anatase hafnia in I4_1/amd, No. 141, shear strain of +2.4% between the [110] and [001] directions
functional: DFT (PBEsol)
static k value: 12.8
experimental value: HfO2 (phase not stated): static permittivity 25 (gate dielectric)

ZrTi5N6 in C2/m
functional: PET-OMAD-S (machine-learned potential)
bulk modulus K: 249 GPa

MnFe2Ni9 in P-3m1
functional: DFT (PBEsol)
magnetic moment per atom: 1.18 μB per atom

ordered In0.5Al1.5O3 in R32, No. 155, R3-type order, 38% pairs of dissimilar atoms
functional: DFT (PBE)
remark: doubtful: it includes the strain energy of another functional's geometry
energy relative to the R3 ordering with 50% unlike pairs: 2.955 meV/atom

CuAu-ordered In0.5Ga0.5P
functional: DFT (r2SCAN)
hole effective mass mh* harmonically averaged over directions: 0.198 m_0

GeSi2O6 in C2, No. 5, (001) plane strained biaxially by +1%
functional: DFT (PBEsol)
average electron effective mass: 0.53 m_0

LaVO2S in P4/mmm
functional: DFT (PBE)
average volume per atom: 15.0 Å3/atom

Ti4CN3 in P4/mmm, -2% uniaxial strain along [001]
functional: DFT (PBE)
a-axis length: 3.030 Å
cell parameter along the c axis: 8.375 Å
calculated density: 5.302 g/cc
mean NN distance: 2.085 Å
d_min(N–first shell): 2.076 Å
longest N bond length in the first coordination shell: 2.143 Å

V3Zr2N5 in R-3m, No. 166
functional: DFT (PBE)
remark: doubtful
largest single-site spin moment (m_max): 0.532 μB

ordered CoAl0.5Ga0.5 in Fm-3m, No. 225, in the unit cell of Co2MnGa
functional: DFT (PBEsol)
mean NN distance: 2.439 Å
average nearest-neighbor distance at the 8-coordinate Al site: 2.439 Å

TaAu3S2Te2 in Cmm2, No. 35
functional: MACE-MPA-0 (machine-learned potential)
E_form: -0.30 eV/atom

A-type Y2O3 in P-3m1, +1% biaxial strain in the (11-20) plane
functional: PBE0@PBE
theoretical minimum direct band gap: 6.985 eV
experimental value: unstrained Y2O3 (Ia-3): band gap 5.6 eV (approximate)

InSc2N3 in P-3m1, No. 164
functional: PW91
single-crystal elastic constant C33: 361.7 GPa
single-crystal elastic constant C44: 89.99 GPa
Poisson's ratio νH in the Hill approximation: 0.244
longitudinal sound velocity vl (polycrystalline): 7.701 km s⁻¹
S-wave velocity of the polycrystalline material: 4.481 km s⁻¹
elastic Debye temperature θD: 644.8 K

MgPbSe2 in P-6m2, No. 187
functional: PBE+D3(BJ)
remark: doubtful
DOS near EF (about ±0.2 eV): 0.238 states/eV per atom

Ga3Hg3Se2STe3, nanosheet, in the unit cell of In3Ga3Se2STe3
functional: DFT (PBE)
work function: 5.59 eV

Hg3S2Te in I4/mmm, No. 139
functional: r²SCAN+rVV10
average volume per atom: 23.3 Å3/atom

Co2NiCu in R3m
functional: EAM (force field)
single-crystal elastic constant C44: 57.75 GPa
Poisson's ratio νH in the Hill approximation: 0.314
longitudinal sound velocity vl (polycrystalline): 5.302 km s⁻¹
S-wave velocity of the polycrystalline material: 2.763 km s⁻¹
elastic Debye temperature θD: 411.0 K

TiZrSiGe in Pm, No. 6
functional: DFT (LDA)
d_min(Si–first shell): 2.468 Å
longest Si bond length in the first coordination shell: 2.908 Å

ordered AlP0.25As0.75 in Pmm2, No. 25
functional: MACE-MPA-0+D3(BJ) (machine-learned potential)
bulk modulus K: 92 GPa

ordered WSe0.25S1.75 in Cm, No. 8
functional: DFT (PBE)
hole effective mass mh* harmonically averaged over directions: 0.647 m_0

CoCrP in Pmn2_1, No. 31
functional: DFT (PBE)
magnetic moment per atom: 0.00 μB per atom

barium triselenide in P-42_1m, No. 113
functional: WC
average volume per atom: 27.1 Å3/atom
experimental value: volume 28.15 Å³/atom (diffraction)

Cr2PbSiO6 in P4mm, No. 99, in the unit cell of PbCr2GeO6
functional: rev-vdW-DF2
theoretical Eg: 0.00 eV

Al3P2As in Cc
functional: HSE06@PBE
theoretical Eg: 2.20 eV

WTiO4 in Cmmm, No. 65
functional: DFT (r2SCAN)
remark: doubtful: it includes the strain energy of another functional's geometry
E_form: -2.62 eV/atom

ordered AlP0.5Sb0.5 in R3m, No. 160
functional: DFT (PBEsol)
E_form: -0.27 eV/atom

cubic silver(I) oxide
functional: DFT (PBE)
bulk modulus K: 72 GPa

ordered In0.5Al0.5P in P3m1, No. 156, (0001) plane strained biaxially by +0.5%
functional: DFT (PBE)
theoretical Eg: 1.27 eV
experimental value: In0.5Al0.5P (alloy, F-43m): smallest direct gap 2.61 eV (film, 6e+17 carriers per cm³, p-type cladding layer in laser structure, photoreflectance)

scandium tantalate in Pmn2_1, No. 31
functional: DFT (r2SCAN)
average electron effective mass: 0.91 m_0

Pd3PtTi4Si8 in Pm, No. 6
functional: DFT (PBE)
d_min(Pt–first shell): 2.438 Å
longest Pt bond length in the first coordination shell: 2.706 Å

FeB-type NiY in Pnma, No. 62, under an applied pressure of 5 GPa
functional: DFT (PBEsol)
average volume per atom: 18.3 Å3/atom
experimental value: NiY (Pnma) at ambient pressure: volume 20.34 Å³/atom (diffraction)

NiRu2Si6 in I4/mmm, No. 139
functional: DFT (r2SCAN)
DOS near EF (about ±0.2 eV): 0.445 states/eV per atom